| Formula | Space group | System | measured | Method | Remark | Result |
|---|---|---|---|---|---|---|
| ordered Ge0.5Si2.5N4 | No. 82 | In-for-Si substitution (In_{Si}) (site 2 of 2), substituted fraction x = 1/10 | - | r2SCAN meta-GGA | - | net spin magnetic moment per cell 1 μ_B; maximum site-projected spin moment 0.092 μ_B |
| InGaZnO4 | No. 160 | Hg-for-Ga substitution (Hg_{Ga}), substituted fraction x = 1/4 | - | PBE+D3(BJ) | doubtful: it includes the strain energy of another functional's geometry | substitutional energy 5.51 eV |
| C15b Laves phase MgCu4Sn | - | Zn-for-Cu substitution (Zn_{Cu}), substituted fraction x = 1/16 | - | DFT (PBE) | doubtful: it includes the strain energy of another functional's geometry | substitutional energy -0.09 eV |
| InAlO3 | No. 161 | - | - | SevenNet-0 (machine-learned potential) | - | atomic volume 10.6 Å3/atom |
| SnSi5C3Ge3 | No. 8 | P-for-Ge substitution (P_{Ge}) (site 2 of 3), P doping level: 8.33% | - | r2SCAN meta-GGA | - | cell parameter a 18.79 Å; b lattice parameter 3.547 Å; length of lattice vector c 6.174 Å; average distance from the impurity site to the 4 nearest atoms 2.353 Å; relative change in volume per atom -0.294 % |
| Be3La2As2P2 | No. 38 | - | - | AM05 | doubtful: it includes the strain energy of another functional's geometry | ΔE_mix vs. P-6m2 Be3La2P4 and P-6m2 Be3La2As4 -1.012 meV per atom |
| tetragonal WSi2 | I4/mmm | (110) surface, 9.1 Å film | - | PET-OMAD-S (machine-learned potential) | - | surface energy σ 2.25 J/m^2 |
| ordered Ge0.5Si0.5O2 | No. 20 | (110) surface plane, 15.2 Å thick film | - | vdW-DF2 | - | VBM depth below vacuum 8.48 eV |
| Ba2ZnWO6 | Fm-3m | neutral O vacancy, 40-atom cell | - | r2SCAN meta-GGA | - | average outward displacement of the defect's nearest neighbors -0.365 Å; maximum atomic displacement in the host lattice 0.736 Å |
| Sb4SeTe5 | Cm | (010) surface, 4.2 Å film | - | DFT (PBEsol) | - | surface energy σ 0.26 J/m^2 |
| Al | - | thin film exposing the (0001) face, around 12 angstroms thick, outermost aluminum swapped out for nickel | - | WC | - | mean density of states in a window of roughly ±0.2 eV centred on EF 0.606 states/eV per atom |
| TiSi | Fm-3m | (110) surface, 10.7 Å film | - | DFT (PBEsol) | - | E_vac − EF 4.48 eV |
| Na6MgO4 | No. 186 | N-for-O substitution (N_{O}) (6-fold site), substituted fraction x = 1/16 | - | DFT (PBE) | - | calculated maximum bandgap in the neighbourhood of the Fermi energy 0.732 eV; calculated energy of the lowest unoccupied state relative to the highest occupied state 0.379 eV |
| fluorite CaF2 | - | Cl-for-F substitution (Cl_{F}), substituted fraction x = 1/32 | - | r²SCAN+rVV10 | - | substitutional energy 3.47 eV |
| FeCl3 | No. 149 | freestanding sheet, 1-layer | - | rev-vdW-DF2 | - | energy of cleavage 0.21 J/m^2 |
| NbWTa2S6Se2 | No. 6 | - | - | r2SCAN meta-GGA | - | calculated electronic band gap 0.00 eV |
| Ag4Li3Zn | No. 229 | - | - | AM05 | doubtful | ΔE_mix vs. Pm-3m AgZn and Pm-3m AgLi -25.20 meV per atom |
| ordered InP0.5As0.5 | No. 160 | (11-20) surface plane, 8.6 Å thick film | - | PW91 | - | conduction band minimum below the vacuum level 4.14 eV |
| AlBP2 | No. 115 | - | - | r²SCAN+D3(BJ) | - | highest Γ-point phonon frequency of the simulation cell 680.6 1/cm |
| AuInSn | No. 166 | (11-20) surface plane, 7.0 Å thick film | - | DFT (PBE) | - | calculated electronic band gap 0.00 eV |
| PdAuSn2 | No. 164 | (11-20) surface plane, 4.2 Å thick film | - | DFT (PBE) | - | mean density of states in a window of roughly ±0.2 eV centred on EF 0.384 states/eV per atom |
| CoRuGeSi | No. 99 | (110) surface plane, 8.8 Å thick film | - | DFT (PBEsol) | - | surface energy σ 1.45 J/m^2 |
| AlP | No. 44 | Se-for-P substitution (Se_{P}), (110)-oriented, in-plane biaxial strain of -1%, 1 of 16 sites doped | - | DFT (PBEsol) | - | cell parameter a 3.830 Å; b lattice parameter 3.907 Å; length of lattice vector c 5.416 Å; average distance from the impurity site to the 4 nearest atoms 2.521 Å; relative change in volume per atom 0.408 % |
| sodalite-type Ca4Al6O13 | - | - | volume = 15.12 Å³/atom (diffraction) | DFT (PBEsol) | - | atomic volume 14.8 Å3/atom |
| WTiO4 | No. 65 | (010) surface plane, 6.9 Å thick film | - | DFT-LDA | doubtful: it includes the strain energy of another functional's geometry | surface energy σ 1.07 J/m^2 |
| ordered InSe0.5S0.5 | No. 156 | freestanding sheet, number of layers: 2 | - | vdW-DF-C09 | - | conduction band minimum below the vacuum level 4.53 eV |
| GdSc4In3O12 | No. 156 | - | - | DFT (PBE) | - | total magnetic moment per atom 0.35 μ_B/atom |
| Ta2O5 | Pmmn | (100) surface, 9.7 Å film | bulk Ta2O5 (Amm2): band gap = 4.0 eV (powder, diffuse reflectance) | HSE06@PBE | - | calculated direct band gap 4.298 eV |
| LiAg2Cd | No. 123 | - | - | PET-MAD-S 1.6 (machine-learned potential) | - | compression modulus 62 GPa |
| ordered Cd0.5Zn0.5ClBr | No. 8 | freestanding sheet, 1-layer | - | DFT-LDA | - | formation enthalpy -1.19 eV atom⁻¹ |
| IrCuAl2 | No. 123 | (110) surface plane, 12.6 Å thick film | - | PET-MAD-S 1.6 (machine-learned potential) | - | surface energy σ 1.66 J/m^2 |
| ordered KBa1.5Sr1.5 | No. 160 | (11-20) surface plane, 10.6 Å thick film | - | DFT (PBE) | - | average distance from each atom to its closest neighbor 4.209 Å; distance between the top and bottom atomic planes of the slab 7.622 Å; shortest nearest-neighbor distance 4.054 Å |